Simulation summary

| formula | symmetry | case | method | remark | result | lab value |
|---|---|---|---|---|---|---|
| LaTaO<sub>4</sub> (lanthanum tantalate) | #36 | (010)-oriented surface, 7.3 Å thick layer | HSE06@PBE | - | computed smallest direct gap 5.362 eV | - |
| Pd<sub>2</sub>Cu<sub>3</sub> | #166 | - | PET-OMat-S (machine-learned potential) | without LO-TO splitting | ω<sub>max</sub>(Γ) 246 cm⁻¹ | - |
| Ta<sub>2</sub>W<sub>3</sub>Ge<sub>5</sub>Si<sub>5</sub> | #8 | neutral vacant silicon site (next to 3 Ge, 2 Si, 1 Ta and 4 W), 45-atom simulation cell | DFT (PBEsol) | - | average DOS within approximately ±0.4 eV of the Fermi level 0.274 states/eV per atom | - |
| CuPt-ordered In2AsSb | R3m | (11-20) surface, 6.7 Å film | SevenNet-l3i5 (machine-learned potential) | - | specific surface energy 0.34 J/m² | - |
| Ni<sub>2</sub>Ag<sub>3</sub>(100) | #12 | 7.6 Å thick layer | revPBE | doubtful | average DOS within approximately ±0.2 eV of the Fermi level 0.869 states/eV per atom; spin polarization around the Fermi energy -27.47 % | - |
| Pb4HfZr3S12 | Pm | - | WC | - | electron band mass 0.69 m_e | - |
| Ta<sub>2</sub>NbSi<sub>6</sub>(001) | #21 | 19.8 Å thick layer | vdW-DF-C09 | - | WF 4.20 eV | - |
| BiInSe<sub>3</sub> | #160 | sheet, 2-layer | PBEsol+D3(BJ) | doubtful | ionization potential 6.01 eV | - |
| Al<sub>2</sub>O<sub>3</sub> (alumina) | #148 | - | PBE+D4 | - | computed largest energy gap near the Fermi level 5.888 eV; computed occupied-unoccupied gap 5.888 eV | Al2O3 (α (sapphire), R-3c): band gap = 8.8 eV |
| AlSb (aluminum antimonide) | #119 | (100)-oriented surface, 13.7 Å thick layer | DFT (PBE) | - | average DOS within approximately ±0.2 eV of the Fermi level 0.405 states/eV per atom | - |
| β-TaNO | P21/c | (001) surface, 5.1 Å film | SCAN | doubtful: it includes the strain energy of another functional's geometry | specific surface energy 1.57 J/m² | - |
| Y<sub>2</sub>Si<sub>3</sub>N<sub>4</sub>O<sub>3</sub> melilite | - | - | MACE-MPA-0 (machine-learned potential) | - | V/N 12.0 Å3/atom | - |
| Cs<sub>2</sub>HfCl<sub>6</sub> (cesium hafnium chloride) | #225 | - | HSE06@PBE | - | computed band gap E<sub>g</sub> 5.77 eV | optical gap = 5.6 eV (powder, photoluminescence excitation maximum of the intrinsic 375 nm emission) |
| GeSb<sub>2</sub>Se<sub>4</sub> | #160 | sheet, 2-layer | DFT-LDA | doubtful | WF 5.91 eV | - |
| GaAlNP | R3m | Zn substituting for Al, 1 in 7 | HSE06 hybrid DFT | doubtful | net magnetic moment of the simulation cell (spin only) 0.250 Bohr magnetons; highest spin moment of any atom 0.029 Bohr magnetons | - |
| Al<sub>2</sub>Ga<sub>2</sub>As<sub>3</sub>Sb | #25 | - | r2SCAN meta-GGA | - | Ga–neighbour distance averaged over the 4 closest atoms 2.513 Å | - |
| Ti3PtSi4 | Pm | neutral B interstitial, 32-atom cell | r2SCAN meta-GGA | - | average DOS within approximately ±0.4 eV of the Fermi level 0.482 states/eV per atom | - |
| HfZrO4 | I41/a | (110) surface, 5.4 Å film | DFT (PBEsol) | - | electron affinity 2.44 eV | - |
| TiFe | Pm-3m | (110) surface, 12.4 Å film | DFT-LDA | doubtful: it includes the strain energy of another functional's geometry | specific surface energy 2.99 J/m² | - |
| zinc-blende SiGe(110) | - | film thickness: 9.9 Å, termination: H | DFT-LDA | - | computed band gap E<sub>g</sub> 1.04 eV | Si0.5Ge0.5 (alloy, amorphous): optical gap = 1.43 eV (film, hydrogenated a-Si,Ge:H, about 50 at.% Ge, magnetron sputtered, Tauc plot) |
| BeSnP2 | I-42d | (110) surface, 9.5 Å film | DFT (PBEsol) | - | ionization potential 5.24 eV | - |
| CdCl2-type nickel chloride | #166 | sheet, 2-layer | PBE+D2 | - | electron affinity 5.46 eV | - |
| GaInAsSb | #156 | neutral vacant arsenic site (next to 4 In), 36-atom simulation cell, with respect to the elemental phases | DFT (PBE) | doubtful | E<sub>form</sub> 2.08 eV | - |
| MgVSbO6 | Cm | - | DFT (PBEsol) | - | V/N 11.7 Å3/atom | - |
| Zr3MoC4 | C2/m | - | PET-OMat-S (machine-learned potential) | - | formation energy -0.68 eV atom⁻¹ | - |
| KMgNiO<sub>6</sub>I(11-20) | #149 | 10.4 Å thick layer | r2SCAN meta-GGA | - | highest spin moment of any atom 0.916 Bohr magnetons | - |
| B<sub>2</sub>NP(11-20) | #160 | 5.8 Å thick layer | DFT (PBEsol) | - | electron affinity 4.28 eV | - |
| SnGeSe<sub>4</sub> | #12 | - | MACE-MPA-0+D3(BJ) (machine-learned potential) | - | lowest zone-centre optic mode frequency (negative when imaginary) 53.39 cm⁻¹ | - |
| Ni<sub>2</sub>TlS<sub>2</sub> | - | (101) film, thickness of about 7 Å, with substitution of the outermost S by O | DFT (PBE) | - | net magnetic moment μ 0.40 μ_B/atom | - |
| Hg<sub>4</sub>ZnSe<sub>5</sub> | #160 | - | PET-OMat-S (machine-learned potential) | - | V/N 29.3 Å3/atom | - |
| Co3NiSi8 | Pm-3m | - | DFT (PBEsol) | doubtful | average DOS within approximately ±0.4 eV of the Fermi level 0.302 states/eV per atom | - |
| MgHg<sub>2</sub>S<sub>2</sub>Se | #156 | - | r2SCAN+D4 | doubtful: it includes the strain energy of another functional's geometry | formation energy -0.68 eV atom⁻¹ | - |